DFT results

Crystal; Space group; Case; Theory; Remark; Result; experiment
A-type La₂O₃; -; ε = +3% along [112̄0], all other strain components zero; PBEsol; without LO-TO splitting; highest Γ-point phonon frequency 429 cm⁻¹; unstrained La2O3 (P-3m1): highest zone-centre phonon = 408 cm⁻¹ (single crystal, Raman spectroscopy)
InGaS₂; -; two-dimensional structure, ε_biax = +0.5% in plane; PBEsol+SOC; -; calculated energy gap 1.93 eV; -
CsRbH₂; No. 123; -; PBE+SOC; -; formation energy per atom -0.33 eV per atom; -
KLaZr₂O₆; No. 25; -; PBE+U; -; calculated energy gap 3.19 eV; -
ZnSn₃O₄; No. 99; pressurized to 6 GPa; HSE06@PBE; -; calculated direct gap Eg,dir 2.240 eV; -
GeSb₂Se₂Te₂; -; two-dimensional structure; PBE; doubtful; VBM depth below vacuum 5.08 eV; -
ZrSiO₄; No. 11; -; PBEsol; -; ⟨d⟩ from the Si site to its 5 NNs 1.738 Å; -
InSbSeTe2; -; sheet, on the lattice of BiSbSeTe2; PBEsol; doubtful; VBM depth below vacuum 5.45 eV; -
MnFePtNi; No. 47; -; PBE; -; net magnetic moment μ 1.79 μB/atom; -
TiCrC₂; No. 166; -; PET-OMat-S (machine-learned potential); -; softest optical mode frequency at q = 0 (negative if unstable) 138.0 cm⁻¹; -
PbCaSn2O6; P4/mmm; -; HSE06; -; calculated direct gap Eg,dir 4.343 eV; -
LaFe6Co6B6; R-3m; -; PBE; -; net magnetic moment μ 0.58 μB/atom; -
GdYN2; P4/mmm; -; WC; -; net magnetic moment μ 1.75 μB/atom; -
OsMnCoSi; No. 216; -; PBEsol; -; net magnetic moment μ 1.00 μB/atom; -
rutile HfO₂; -; ε_[110] = +2%, uniaxial; PBEsol; -; "lattice parameter along the a axis 4.882 Å; lattice parameter c 3.189 Å; crystallographic density Dx 9.199 g cm⁻³; mean nearest-neighbour distance 2.086 Å; min. Hf–1NN distance 2.079 Å; distance from Hf to its farthest first-shell neighbor 2.122 Å"; unstrained HfO2 (tetragonal, P42/nmc): density = 10.01 g/cm³ (high-temperature phase)
BaSb2O6; P-31m; +1.2% biaxial strain in the (0001) plane; PBE0; -; calculated direct gap Eg,dir 5.060 eV; -
PbSnSSe; No. 160; -; PET-OMAD-S (machine-learned potential); without LO-TO splitting; highest Γ-point phonon frequency 278 cm⁻¹; -
Hf₂ZrTiO₈; No. 82; -; SevenNet-l3i5 (machine-learned potential); -; formation energy per atom -3.33 eV per atom; -
CsPbFBr₂; No. 123; ε_[110] = -1.5%, uniaxial; PBE0@PBE; -; calculated direct gap Eg,dir 2.962 eV; -
Ba₂TiSnO₆; No. 123; ε_[100] = +0.75%, uniaxial; PBEsol; doubtful; electron band mass 0.66 mₑ; -
Li₂Mn₅Si₄O₁₄; No. 1; -; r²SCAN; -; max. atomic spin moment ms 4.560 μB; -
Dy₂IrNi; No. 225; -; PET-OMat-S (machine-learned potential); -; volume 19.7 Å^3/atom; -
Li₂LaIn; No. 225; -; r2SCAN+rVV10; doubtful; "near-Fermi-level density of states (DOS, window half-width ≈ 0.2 eV) 0.235 states/eV per atom; mean Fermi velocity ⟨vF⟩ 4.229 10⁵ m/s"; -
In₃P₂As; No. 156; -; GFN1-xTB (tight binding); -; "C44 17.86 GPa; Poisson's ratio (Hill) 0.350; Vickers hardness predicted by an empirical model 3.145 GPa; longitudinal wave velocity of the polycrystalline aggregate 4.276 km/s; transverse wave speed cT in a polycrystalline solid 2.056 km/s; θD from elastic constants 229.3 K"; -